Calculated properties

At the PBEsol level, YbH2O2Cl (space group P21/m) shows an atomic volume of 11.3 Å³ per atom. As measured, YbH2O2Cl (P21/m) has a volume of 11.44 Å³/atom (141 K, diffraction).
According to SCAN+rVV10, Ti8C4NO3 (space group R-3m) has an electronic DOS in a window of about ±0.4 eV centered on the Fermi energy of 0.369 states/eV per atom.
At the HSE06 level, the (100) surface plane of Ga5N2P3 (space group Imm2) (7.1-Å-thick slab) shows a mean nearest-neighbour distance of 2.071 Å, a film thickness t from the outermost nuclear positions of 6.345 Å and a minimum nearest-neighbour distance of 1.868 Å.
At the HSE06 level, BeZnGe2N4 (space group Ama2) shows a calculated E_gap of 3.09 eV.
At the HSE12 level, a sheet of ordered W0.2Mo0.8S2 (space group Cm) (1-layer-thick film) shows an electron effective mass m* of 0.35 m₀.
At the LDA level, a neutral vanadium-on-Zn antisite defect in VPd9Zn2 (space group P4/mmm) (48-site supercell) shows an electronic DOS in a window of about ±0.4 eV centered on the Fermi energy of 0.852 states/eV per atom.
At the r²SCAN level, the (110) surface plane of Co6Ni3Cu (space group Amm2) (7.6-Å-thick slab) shows an electronic DOS in a window of about ±0.2 eV centered on the Fermi energy of 0.815 states/eV per atom, a DOS spin polarization near EF of -63.30 % and a largest local magnetic moment (spin contribution) of 2.160 μ_B.
According to PET-OMAD-S (machine-learned potential), Rh3In4 (space group R-3m) has an elastic stiffness coefficient c44 of 43.42 GPa, a ν_VRH of 0.333, a speed of sound (longitudinal, polycrystalline) of 4.417 km/s, a polycrystalline transverse sound velocity of 2.208 km/s and a θD from elastic constants of 281.1 K.